Simulation summary

We ran PBE+D3(BJ) on TiSnSe4 in P2/m (remark: without LO-TO splitting) and found that its highest-frequency Γ mode without LO–TO splitting is 273 cm-1.

In experiments on unstrained CuCl (F-43m), the highest zone-centre phonon is 166 cm⁻¹ (4.2 K, inelastic neutron scattering). We ran PET-OMat-S (machine-learned potential) on beta-copper(I) chloride ((0001) biaxial strain, ε∥ = +3%, ε⊥ = 0) (remark: without LO-TO splitting) and found that its highest-frequency Γ mode without LO–TO splitting is 228 cm-1.